Calculated properties

| Compound | Symmetry | Functional | Cell volume per atom [Å3/atom] | measured |
|---|---|---|---|---|
| LaBiSb | Cmcm | r²SCAN+D4 | 33.2 | - |
| Li₂TaNbO₄ | Pm | r²SCAN+rVV10 | 9.8 | - |
| Cs₂Au₂SnS₄ | Fddd | r²SCAN+rVV10 | 29.6 | volume 29.98 Å³/atom (diffraction) |
| CuNi2S3 | R3m | r2SCAN | 14.9 | - |
| InAlSe₂ | C2/c | r2SCAN | 28.9 | - |
| GdHf₃Ti₈O₂₃F | P1 | r2SCAN | 11.7 | - |
| SrLaMnAlO₆ | F4̄3m | r²SCAN+rVV10 | 10.8 | - |
| Mn10Zn2C5 | C2/m | r2SCAN | 11.0 | - |
| Ca₃TeSe₂ | P3̄m1 | r²SCAN+rVV10 | 27.7 | - |
| Hf₃ZrCN₃ | Pm3̄m | r2SCAN | 11.9 | - |
| InGaO₂(OH)₂ | P2₁/m | HSE06+D3 | 9.1 | - |
| Li3Sc5Co4 | P4/mmm | r2SCAN | 17.8 | - |